Calculated properties

Q: What does r²SCAN give for Pb3Si11 (I-4m2, No. 119)?
A: The volume is 24 Å³ per atom.

Task: estimate the r²SCAN result for In4NP3 (P-4m2, No. 115).
Answer: formation energy -0.2 eV per atom

Task: estimate the PBEsol result for Al3B2P3As2 (R3m, No. 160) (-1.5% biaxial strain parallel to (0001)).
Answer: volume 17 Å³ per atom

Q: What does r²SCAN give for Y3Ir2Cu (P4/mmm) (remark: doubtful)?
A: The density of states within about 0.2 eV of the Fermi level is 0.496 states/eV per atom.

Task: estimate the PBEsol result for InMnVF6 (P312, No. 149).
Answer: bulk modulus 35 GPa

Q: What does SevenNet-l3i5 (machine-learned potential) give for Sb3GaS3Se3 (R3, No. 146) (remark: doubtful: it relaxed to a cell whose proportions differ from the given one's by over 8%)?
A: The shear modulus (Hill average) is 4.00 GPa, the Young's modulus (Hill average) is 11.15 GPa, the elastic constant C11 is 41.72 GPa, the elastic constant C12 is 24.24 GPa, the elastic constant C13 is 13.25 GPa and the elastic constant C33 is 13.08 GPa.

Q: What does r²SCAN give for Ca2OS (R-3m)?
A: The electron effective mass is 0.49 electron masses.

Task: estimate the HSE06 result for Sr2SSe (P4/mmm).
Answer: calculated band gap 3.3 eV

In experiments on Fe0.2Co0.8 (alloy), the saturation moment per atom is 1.95 μB.
Task: estimate the HSE06 result for FeCo4 (I4/m, No. 87).
Answer: magnetic moment 2.2 μB per atom

Task: estimate the r²SCAN result for TaSi (Pnma, No. 62) (uniaxially strained by +1% along [001], zero transverse strain).
Answer: mean distance to the nearest neighbour 2.508 Å, shortest distance from Ta to its first shell of neighbours 2.596 Å and longest distance from Ta to its first shell of neighbours 2.697 Å

Task: estimate the HSE06 result for La6InPb3 (Pmm2, No. 25) (remark: doubtful: it relaxed to a cell whose proportions differ from the given one's by over 8%).
Answer: calculated band gap 0.0 eV

Q: What does PBEsol give for Sc2TiC2 (C2/c) (remark: without LO-TO splitting)?
A: The highest zone-center phonon is 635 cm⁻¹.

Measurements on unstrained CdSnO3 (ilmenite, R-3) find a band gap of 3.07 eV.
Task: estimate the GW (G₀W₀@PBE) result for ilmenite CdSnO3 (uniaxial [11-20] strain of +0.75%).
Answer: calculated band gap 2.3 eV

Q: What does PBEsol give for MgHg2S3 (Cmc21)?
A: The volume is 24 Å³ per atom.

Q: What does PET-MAD-S 1.6+D3(BJ) (machine-learned potential) give for Na3BiS4 (I-43m, No. 217)?
A: The formation energy is -0.9 eV per atom.

Q: What does PBEsol+SOC give for ReO3-type WO3 (+1.2% biaxial strain parallel to (111))?
A: The energy relative to the unstrained cell is 3.716 meV/atom and the mean in-plane stress, positive in tension is 3.613 GPa.

Task: estimate the revTPSS result for In3SnPb2Sb3 (R3, No. 146) (remark: doubtful: it includes the strain energy of another functional's geometry).
Answer: formation energy 0.0 eV per atom

Q: What does PET-MAD-S 1.6 (machine-learned potential) give for La2PtAl3 (R-3m, No. 166) (remark: without LO-TO splitting)?
A: The highest zone-center phonon is 290 cm⁻¹.

Q: What does PBEsol give for BaAgP (P-6m2, No. 187)?
A: The shear modulus (Hill average) is 34.57 GPa, the Young's modulus (Hill average) is 86.83 GPa, the elastic constant C11 is 125.5 GPa, the elastic constant C12 is 45.38 GPa, the elastic constant C13 is 27.67 GPa and the elastic constant C33 is 91.62 GPa.

Q: What does HSE06 give for CdZn2In2O6 (R3m, No. 160) (under 2.5 GPa pressure)?
A: The volume is 13 Å³ per atom.

Task: estimate the r²SCAN result for NbZn2 (P6/mmm, No. 191).
Answer: density 8.128 g/cm³, mean distance to the nearest neighbour 2.570 Å, lattice constant a 4.208 Å, lattice constant c 2.980 Å and mean distance from the Zn site to its 11 nearest neighbours 2.759 Å

Q: What does r²SCAN give for NbCoMo4 (Cmm2) (+2.4% biaxial strain in the (001) plane) (remark: without LO-TO splitting)?
A: The highest zone-center phonon is 270 cm⁻¹.

Task: estimate the HSE06+D3 result for Be2SeS (Imma, No. 74).
Answer: mean distance from S to its 4 nearest neighbours 2.107 Å

In experiments on unstrained CdS (F-43m), the volume is 24.81 Å³/atom (diffraction).
Task: estimate the PBEsol result for rock-salt CdS (Fm-3m, No. 225) (uniaxial [001] strain of +1.5%).
Answer: volume 20 Å³ per atom

Task: estimate the MS2 result for GaSbNP (P3m1).
Answer: calculated band gap 0.0 eV

Task: estimate the LDA+SOC result for HfMo2SiC4 (P3m1, No. 156).
Answer: calculated band gap 0.0 eV

Task: estimate the PBE0@PBE result for K3TaO8 (I-42m).
Answer: calculated band gap 6.4 eV

Q: What does r²SCAN give for Co3Al2Si (P4/mmm) (remark: without LO-TO splitting)?
A: The highest zone-center phonon is 408 cm⁻¹.

Q: What does LDA give for Zr3S4Te2 (P3m1, No. 156)?
A: The volume is 23 Å³ per atom.

Q: What does HLE17 give for Zr3V2CN4 (P3m1, No. 156)?
A: The density of states within about 0.2 eV of the Fermi level is 0.290 states/eV per atom, the spin polarisation near the Fermi level is 2.80 % and the largest spin moment on one atom is 0.974 μB.

Task: estimate the HSE06 result for MoPt6Zn (P4/mmm, No. 123).
Answer: formation energy -0.4 eV per atom

Q: What does r²SCAN give for ZrTiZn2Si4 (P4mm, No. 99)?
A: The formation energy is -0.4 eV per atom.